{"compound": "InN₄Sc₃", "space_group": "Imm2, No. 44", "method": "HSE12s", "computed Eg [eV]": 2.82}
{"compound": "Cu₂GeS₃", "space_group": "Cm, No. 8", "experiment": "Cu2GeS3 (Cc): formation enthalpy = -213.7 kJ/mol (298 K, EMF with Cu4RbCl3I2 solid electrolyte)", "method": "MACE-MPA-0 (machine-learned potential)", "ΔHf [eV per atom]": -0.27}
{"compound": "NbCo2Si", "space_group": "Fm-3m", "method": "DFT-r2SCAN", "magnetic moment [μ_B/atom]": 0.73}
{"compound": "Pd₂PtV₃", "space_group": "P4/mmm, No. 123", "method": "MACE-MPA-0 (machine-learned potential)", "single-crystal elastic constant C44 [GPa]": 112.1, "VRH Poisson's ratio": 0.300, "longitudinal sound speed in the polycrystalline material [km s⁻¹]": 5.384, "S-wave velocity of the polycrystalline material [km s⁻¹]": 2.876, "θD from elastic constants [K]": 394.7}
{"compound": "La₂Mn₁₇", "space_group": "R-3m, No. 166", "method": "PET-OMat-S (machine-learned potential)", "shear modulus (VRH average) [GPa]": 61.06, "Hill Young's modulus EH [GPa]": 154.2, "single-crystal elastic constant C11 [GPa]": 199.3, "single-crystal elastic constant C12 [GPa]": 70.93, "single-crystal elastic constant C13 [GPa]": 67.14, "single-crystal elastic constant C33 [GPa]": 168.5}
{"compound": "Al5P2As3", "space_group": "Imm2", "method": "DFT-PBEsol", "ΔHf [eV per atom]": -0.49}
{"compound": "kesterite Cu₂S₄SnZn", "system": "at 16 GPa", "method": "DFT-PBEsol", "mh* (harmonic average over directions) [m0]": 0.288}
{"compound": "Al₄MgY", "space_group": "F-43m, No. 216", "system": "using the CaMgAl₄ cell parameters", "method": "DFT (LDA)", "computed Eg [eV]": 0.00}
{"compound": "Li₂NbS₄V", "space_group": "P-6m2, No. 187", "method": "DFT-PBEsol", "single-crystal elastic constant C13 [GPa]": 39.55, "single-crystal elastic constant C33 [GPa]": 139.4, "single-crystal elastic constant C44 [GPa]": 54.99, "VRH Poisson's ratio": 0.208, "longitudinal sound speed in the polycrystalline material [km s⁻¹]": 6.532, "S-wave velocity of the polycrystalline material [km s⁻¹]": 3.967}
{"compound": "BiNaO₆RuSb", "space_group": "R3, No. 146", "system": "(0001) biaxial strain, ε∥ = +2.4%, ε⊥ = 0", "method": "DFT-PBEsol", "average DOS within approximately ±0.2 eV of the Fermi level [states/eV per atom]": 0.446, "DOS spin polarization near EF [%]": -97.12, "maximum local spin moment [μB]": 0.809, "ΔE vs. the undeformed cell [meV per atom]": 13.20, "half-trace of the in-plane stress tensor (compression negative) [GPa]": 6.689}
{"compound": "Mg₂Se₄Sn", "space_group": "Fd-3m, No. 227", "system": "+0.8% isotropic strain within the (001) plane", "method": "MN15", "computed Eg (direct) [eV]": 2.010}
{"compound": "Al₅AsP₂Sb₂", "space_group": "R3m, No. 160", "system": "R3m ordered phase, 21% dissimilar pairs", "method": "DFT-r2SCAN", "computed Eg [eV]": 0.48}
{"compound": "Cu₂Ga₄VZr", "space_group": "P4mm, No. 99", "method": "DFT-HSE06", "average DOS within approximately ±0.2 eV of the Fermi level [states/eV per atom]": 0.389}
{"compound": "C4H6N4O3Se2", "space_group": "P-1", "method": "r2SCAN+D3(BJ)", "volume [Å3/atom]": 11.1}
{"compound": "C₃Mg₂", "space_group": "Pnnm, No. 58", "system": "at 6 GPa", "method": "DFT-HSE06", "computed Eg (direct) [eV]": 3.555, "mh* (harmonic average over directions) [m0]": 1.160, "median optical transition energy E_med [eV]": 6.090}
{"compound": "B₂PSb", "space_group": "I-42d, No. 122", "method": "WC", "computed Eg [eV]": 0.88}
{"compound": "Ga₂In₂NSb₃", "space_group": "R-3m, No. 166", "method": "SevenNet-0 (machine-learned potential)", "volume [Å3/atom]": 22.4}
{"compound": "OTi₂Zr₂", "space_group": "P4/mmm, No. 123", "system": "-0.8% isotropic strain within the (110) plane", "method": "PBEsol+DMFT", "long-time d-shell moment in the paramagnet (maximum over sites) [μB]": 0.307, "largest equal-time local magnetic moment of any d shell [μB]": 1.674, "mass enhancement factor": 1.210}
{"compound": "C₂₄H₁₅NF₆O₈S₈", "space_group": "P-1, No. 2", "method": "r2SCAN+D3(BJ)", "remark": "doubtful: the cell isn't fully relaxed", "ΔHf [eV per atom]": -0.27}
{"compound": "CoO₆Sr₂U", "space_group": "Fm-3m, No. 225", "method": "LDA (VWN)", "maximum local spin moment [μB]": 1.587}
{"compound": "Bi₂GeTe₄", "space_group": "R3m, No. 160", "system": "R3m ordered phase, 20% dissimilar pairs", "experiment": "Bi2GeTe4 (R-3m): band gap = 0.23 eV", "method": "DFT-HSE06", "computed Eg [eV]": 0.57}
{"compound": "Hg₃Ir₂Sc₃", "space_group": "P-62m, No. 189", "method": "MACE-MPA-0 (machine-learned potential)", "single-crystal elastic constant C44 [GPa]": 35.91, "VRH Poisson's ratio": 0.320, "longitudinal sound speed in the polycrystalline material [km s⁻¹]": 3.443, "S-wave velocity of the polycrystalline material [km s⁻¹]": 1.772, "θD from elastic constants [K]": 219.2}
{"compound": "C16H30Si2", "space_group": "P-1", "system": "at 1 GPa", "method": "DFT (LDA)", "computed Eg (direct) [eV]": 3.657}
{"compound": "C28H30O2S2", "space_group": "P-1", "method": "HSE06+D3(BJ)", "remark": "doubtful: the cell isn't fully relaxed", "average electron effective mass [m0]": 2.16}